AlIn$_2$N$_3$ in Cmc2$_1$ | r2SCAN | volume: 14 Å³ per atom
CaIn$_4$Rh in Pmma | r2SCAN | volume: 23 Å³ per atom
AlAs$_3$Ca$_3$ in Pnma | r2SCAN+rVV10 | volume: 24 Å³ per atom
La$_5$Si$_3$ in P6$_3$/mcm | r2SCAN | volume: 30 Å³ per atom; vs experiment: La5Si3 (I4/mcm): volume = 28.05 Å³/atom (diffraction)
double perovskite Ba$_2$O$_6$ScTa in Fm-3m | r2SCAN | volume: 14 Å³ per atom
Hf2S in P63/mmc | r2SCAN | volume: 19 Å³ per atom